Simulation summary

formula, symmetry, case, observed, method, result
orthorhombic tridymite (SiO2), C222_1, uniaxial [100] strain of -1%, "SiO2 (C2221): a = 5.034, b = 8.755, c = 8.212 Å (diffraction, on the paper's own axes); unstrained SiO2 (α-tridymite, C2221): density = 2.26 g/cm³", PBE, unit-cell edge length a 4.983 Å; b lattice parameter 8.900 Å; lattice parameter c 8.364 Å; mass per unit volume 2.152 g cm⁻³; mean nearest-neighbour distance 1.621 Å; smallest first-neighbour distance of silicon 1.616 Å
monoclinic Se2S, C2, -, -, PBE+D3(BJ), unit-cell edge length a 6.895 Å; b lattice parameter 4.241 Å; lattice parameter c 4.901 Å; mass per unit volume 4.404 g cm⁻³; mean nearest-neighbour distance 2.269 Å; lattice parameter β (conventional cell) 91.24 degrees
orthorhombic Ta3TiC4, Pmmm, uniaxial [010] strain of +3%, -, PBE, unit-cell edge length a 3.132 Å; b lattice parameter 4.586 Å; lattice parameter c 6.260 Å; mass per unit volume 11.80 g cm⁻³; mean nearest-neighbour distance 2.206 Å; smallest first-neighbour distance of carbon 2.199 Å
orthorhombic BiSbTe3, Immm, -, -, r2SCAN, unit-cell edge length a 4.460 Å; b lattice parameter 6.388 Å; lattice parameter c 23.11 Å; mass per unit volume 7.199 g cm⁻³; mean nearest-neighbour distance 3.108 Å
monoclinic AlBP2, C2/m, -, -, rev-vdW-DF2, unit-cell edge length a 10.80 Å; b lattice parameter 3.264 Å; lattice parameter c 7.233 Å; mass per unit volume 2.833 g cm⁻³; mean nearest-neighbour distance 2.003 Å; lattice parameter β (conventional cell) 113.5 degrees
orthorhombic BaCaPI, Pmm2, -, -, PBEsol, unit-cell edge length a 4.710 Å; b lattice parameter 4.880 Å; lattice parameter c 7.690 Å; mass per unit volume 3.150 g cm⁻³; mean nearest-neighbour distance 2.900 Å
cubic Mn6Co7Al16, Fm-3m, -, -, PBE, unit-cell edge length a 11.58 Å
tetragonal Cs3Rb2Br2I3, I4/mmm, uniaxial [001] strain of +2.4%, -, PBEsol, unit-cell edge length a 5.182 Å; lattice parameter c 37.59 Å; mass per unit volume 3.653 g cm⁻³; mean nearest-neighbour distance 3.637 Å; smallest first-neighbour distance of rubidium 3.595 Å; largest Rb–ligand distance in the first coordination shell 3.900 Å
tetragonal ordered Sn0.25Si0.25Ge0.5, I-42d, uniaxial [001] strain of +2%, -, PBE, unit-cell edge length a 5.877 Å; lattice parameter c 11.95 Å; mass per unit volume 4.699 g cm⁻³; mean nearest-neighbour distance 2.508 Å; smallest first-neighbour distance of germanium 2.452 Å; largest Ge–ligand distance in the first coordination shell 2.676 Å
tetragonal Sn2CO2, I-4m2, at p = 1.5 GPa, -, PBEsol, unit-cell edge length a 3.473 Å; lattice parameter c 11.61 Å; mass per unit volume 6.677 g cm⁻³; mean nearest-neighbour distance 2.030 Å; smallest first-neighbour distance of oxygen 2.002 Å; largest O–ligand distance in the first coordination shell 2.002 Å
SrCaTi2O6, I-42m, -, -, PBEsol, unit-cell edge length a 5.400 Å; lattice parameter c 7.797 Å; mass per unit volume 4.666 g cm⁻³; mean nearest-neighbour distance 2.054 Å; smallest first-neighbour distance of oxygen 1.946 Å; largest O–ligand distance in the first coordination shell 1.949 Å
Mo2N, I41/amd, -, "a = 4.204 Å (β, tetragonal), density = 9.3 g/cm³ (β, tetragonal)", PBEsol, unit-cell edge length a 4.211 Å; lattice parameter c 7.947 Å; mass per unit volume 9.707 g cm⁻³; mean nearest-neighbour distance 2.071 Å; smallest first-neighbour distance of nitrogen 2.071 Å; largest N–ligand distance in the first coordination shell 2.107 Å
V6GaSn4, R-3m, -, -, PBE, unit-cell edge length a 5.599 Å; lattice parameter c 21.71 Å
tetragonal In5Bi3, I4/mcm, uniaxial [110] strain of -1%, "unstrained In5Bi3 (tetragonal, I4/mcm): a = 8.544, c = 12.68 Å", LDA, unit-cell edge length a 8.205 Å; lattice parameter c 12.80 Å; mass per unit volume 9.255 g cm⁻³; mean nearest-neighbour distance 3.155 Å; smallest first-neighbour distance of bismuth 3.101 Å; largest Bi–ligand distance in the first coordination shell 3.541 Å
ZrGeTe4, Cmc21, -, "a = 3.986, b = 15.95, c = 11.021 Å (orthorhombic layered, single crystal XRD, on the paper's own axes)", PBE+D3(BJ), unit-cell edge length a 3.957 Å; b lattice parameter 15.63 Å; lattice parameter c 10.90 Å; mass per unit volume 6.639 g cm⁻³; mean nearest-neighbour distance 2.739 Å
monoclinic ordered Pd2Ge0.5Si0.5, C2/m, (001)-plane biaxial strain: -2.4%, -, PBEsol, unit-cell edge length a 7.025 Å; b lattice parameter 3.842 Å; lattice parameter c 7.329 Å; mass per unit volume 9.489 g cm⁻³; mean nearest-neighbour distance 2.434 Å; smallest first-neighbour distance of palladium 2.415 Å